Computed values

1. orthorhombic BaBr₂: r²SCAN unit-cell parameter a 8.316 Å, unit-cell parameter b 4.986 Å, lattice constant c 9.980 Å [experimental value: a = 8.276, b = 4.956, c = 9.919 Å (diffraction, on the paper's own axes)]
2. ordered In₀.₅Al₀.₅P (Cm): r2SCAN+D3(BJ) (remark: doubtful: it includes the strain energy of another functional's geometry) E_f -0.53 eV/atom
3. D022 VNi3 (I4/mmm), (100) surface, 7.1 Å film: GGA-PBE work function Φ 4.73 eV
4. AuCoSe₄ (010) (P2₁/c), 12.0 Å film: r²SCAN (remark: doubtful: it includes the strain energy of another functional's geometry) surface energy per unit area 0.25 J m-2
5. shandite-type Co₃InS₂Sn, aluminum-for-tin substitution, 1 in 4: SevenNet-0 (machine-learned potential) substitution energy E_sub -0.26 eV
6. AlHfZr (Ima2), tungsten-for-zirconium substitution, 25% W: DFT-LDA unit-cell parameter a 5.208 Å, unit-cell parameter b 6.553 Å, lattice constant c 6.546 Å, ⟨d⟩ from the doped site to its 15 NNs 3.137 Å, ΔV_atom/V_atom -3.996 %
7. Ag₃Co₃Cu₃In₂Pd (P3m1): MS2 (remark: doubtful: it includes the strain energy of another functional's geometry) mixing energy relative to CoAgCuIn and CoAgCuPd in the P3m1 structure -37.27 meV/atom
8. ClKO₃ (100) (Pnma), 13.8 Å film: HSE06@PBE ionization potential 7.63 eV